Computed values

crystal & space group & case & method & remark & result & observed \\
\hline
Cu3Ge & Pm-3m & - & r2SCAN meta-GGA & - & net moment 0.00 μB/atom & - \\
chalcopyrite SnMgAs$_2$ & - & bands: hse06, direction: fastest, kelvin: 300, field: 100, length: 50 & ensemble Monte Carlo (on r2SCAN's valleys corrected by HSE06) & - & mean velocity of electrons over their first 50 nm at 100 kV/cm 4.30 10⁷ cm/s; electron mobility along the field by Monte Carlo 3600 cm²/(V s) & - \\
AlMnFe$_2$ & I4/mmm, no. 139 & - & r2SCAN meta-GGA & - & net moment 0.00 μB/atom & AlMnFe2 (L2_1, Fm-3m): saturation moment per atom 0.395 μB \\
BeCu$_2$GeTe$_4$ & I-4, no. 82 & - & r2SCAN+rVV10 & - & volume 25.3 Å³/atom & - \\
BeRu$_2$Si & Fm-3m, no. 225 & - & r2SCAN meta-GGA & - & density 8.63 g/cm³; energy above competing phases -17 meV/atom; cohesive energy 5.83 eV/atom; states at Fermi level 0.63 per eV per atom & - \\
BaPdTl3 & I4mm & - & r2SCAN meta-GGA & - & volume 29.1 Å³/atom & - \\
Cu7Ti10S20 & Cm & - & r2SCAN+rVV10 & with most of the surface rearranged & elongation of the equilibrium shape 1.08; flatness of the equilibrium shape 1.045; share of the equilibrium shape on its main form of face 57 %; mean surface energy of the equilibrium shape 0.64 J/m²; formation energy of a 5 nm particle -1.153 eV per atom; sphericity of the equilibrium shape 0.85 & - \\
W$_4$CuLa$_2$TlO$_{16}$ & P1, no. 1 & - & HSE06 hybrid DFT & - & net moment 0.00 μB/atom & - \\
Ga$_5$InN$_6$ & P3m1, no. 156 & - & r2SCAN meta-GGA & - & density 6.30 g/cm³; energy above competing phases 34 meV/atom; cohesive energy 4.30 eV/atom & - \\
MgB$_2$C$_2$ & Cmce, no. 64 & - & HSE06 hybrid DFT & - & calculated least direct gap 2.02 eV & - \\
BiMg2O2(AsO4) & Cmcm & - & r2SCAN+rVV10 & - & density 5.51 g/cm³; energy above competing phases 18 meV/atom; cohesive energy 4.76 eV/atom & - \\
Ga$_6$Y & P4/nbm, no. 125 & - & r2SCAN meta-GGA & - & volume 18.9 Å³/atom & volume 19.07 Å³/atom (diffraction) \\
RuNdAsO & P4/nmm, no. 129 & - & r2SCAN meta-GGA & - & bulk modulus 109 GPa & - \\
WSi$_{15}$N$_{32}$(13-41) surface & R-3, no. 148 & - & r2SCAN meta-GGA & - & surface energy 2.66 J/m2 & - \\
Ni$_3$Fe$_4$(013) surface & P-1, no. 2 & - & r2SCAN meta-GGA & - & work function 4.90 eV & - \\
W$_8$Cu$_3$Bi$_4$LiO$_{32}$(013) surface & P-1, no. 2 & - & r2SCAN meta-GGA & - & ionization energy 5.57 eV & - \\